Simulation summary

According to the RPA on the volume (on PBEsol's orbitals), ordered RbI$_{0.75}$Br$_{0.25}$ [R$\bar{3}$m] has a V$_{RPA}$ of 46.60 Å^3/atom.

According to the RPA on the volume (on PBEsol's orbitals), LiBaF$_{3}$ [Pm$\bar{3}$m] has a V$_{RPA}$ of 12.64 Å^3/atom.

At the the RPA on the volume (on PBEsol's orbitals) level, Li$_{5}$BO$_{4}$ [Cmcm] shows a V$_{RPA}$ of 8.03 Å^3/atom.

According to the RPA on the volume (on PBEsol's orbitals), Fr$_{2}$ZrCdPo$_{4}$ [C2] has a V$_{RPA}$ of 45.10 Å^3/atom.

At the the RPA on the volume (on PBEsol's orbitals) level, Cu$_{4}$TiS$_{4}$ [I$\bar{4}$2m] shows a V$_{RPA}$ of 17.40 Å^3/atom.

At the the RPA on the volume (on PBEsol's orbitals) level, LiCuF$_{2}$ [R$\bar{3}$m] shows a V$_{RPA}$ of 10.78 Å^3/atom.

According to the RPA on the volume (on PBEsol's orbitals), Cd$_{3}$AsAt$_{3}$ [Pmm2] has a V$_{RPA}$ of 37.45 Å^3/atom.

According to the RPA on the volume (on PBEsol's orbitals), CeMgF$_{6}$ [P4$_{2}$/m] has a V$_{RPA}$ of 12.29 Å^3/atom.

At the the RPA on the volume (on PBEsol's orbitals) level, Fr$_{2}$CdSnTe$_{4}$ [I$\bar{4}$2m] shows a V$_{RPA}$ of 40.08 Å^3/atom.

According to the RPA on the volume (on PBEsol's orbitals), layered LCO has a V$_{RPA}$ of 8.11 Å^3/atom. Experiment gives it a volume of 8.04 Å³/atom (298 K, diffraction).

According to the RPA on the volume (on PBEsol's orbitals), Li$_{4}$AlSbO$_{6}$ [C2] has a V$_{RPA}$ of 8.90 Å^3/atom.

At the the RPA on the volume (on PBEsol's orbitals) level, Na$_{4}$SiO$_{4}$ [P$\bar{1}$] shows a V$_{RPA}$ of 12.79 Å^3/atom. Experimentally, it has a volume of 12.71 Å³/atom (diffraction).

According to the RPA on the volume (on PBEsol's orbitals), Cs$_{2}$La$_{3}$SbTe$_{4}$ [R$\bar{3}$m] has a V$_{RPA}$ of 40.54 Å^3/atom.

At the the RPA on the volume (on PBEsol's orbitals) level, SrHBr [P4/nmm] shows a V$_{RPA}$ of 21.23 Å^3/atom. When SrHBr (P4/nmm) is measured, the volume is 21.99 Å³/atom (diffraction).

At the the RPA on the volume (on PBEsol's orbitals) level, Na6Si2O7 [P1] shows a V$_{RPA}$ of 12.79 Å^3/atom.

According to the RPA on the volume (on PBEsol's orbitals), Fr$_{2}$CsTe$_{2}$ [R$\bar{3}$m] has a V$_{RPA}$ of 52.38 Å^3/atom.

According to the RPA on the volume (on PBEsol's orbitals), Cs5I4Br [R-3m] has a V$_{RPA}$ of 45.31 Å^3/atom.

According to the RPA on the volume (on PBEsol's orbitals), Rb$_{2}$(OH)Br [P2$_{1}$/m] has a V$_{RPA}$ of 25.68 Å^3/atom.

At the the RPA on the volume (on PBE's orbitals) level, Rb$_{2}$PbF$_{6}$ [P$\bar{3}$m1] shows a V$_{RPA}$ of 17.39 Å^3/atom.

At the the RPA on the volume (on PBEsol's orbitals) level, RbNaMgO2 [C2/c] shows a V$_{RPA}$ of 15.93 Å^3/atom.

At the the RPA on the volume (on PBEsol's orbitals) level, BeZrN$_{2}$ [Pnma] shows a V$_{RPA}$ of 10.46 Å^3/atom.

According to the RPA on the volume (on PBEsol's orbitals), Fr4TlIBr4 [R3m] has a V$_{RPA}$ of 40.67 Å^3/atom.

According to the RPA on the volume (on PBEsol's orbitals), Tl$_{2}$PdCl$_{4}$F$_{2}$ [I4/mmm] has a V$_{RPA}$ of 23.95 Å^3/atom.

At the the RPA on the volume (on PBEsol's orbitals) level, defect chalcopyrite CdIn$_{2}$Te$_{4}$ shows a V$_{RPA}$ of 35.04 Å^3/atom. As measured, it has a volume of 34.10 Å³/atom (diffraction).

According to the RPA on the volume (on PBEsol's orbitals), Mg$_{3}$BN$_{3}$ [P6$_{3}$/m] has a V$_{RPA}$ of 10.15 Å^3/atom. Measurements on Mg3BN3 (P63/mmc) find a volume of 12.46 Å³/atom (diffraction).

At the the RPA on the volume (on PBEsol's orbitals) level, chalcopyrite CuBSe$_{2}$ shows a V$_{RPA}$ of 16.86 Å^3/atom.

According to the RPA on the volume (on PBEsol's orbitals), NaGeAsO$_{5}$ [P1] has a V$_{RPA}$ of 11.00 Å^3/atom.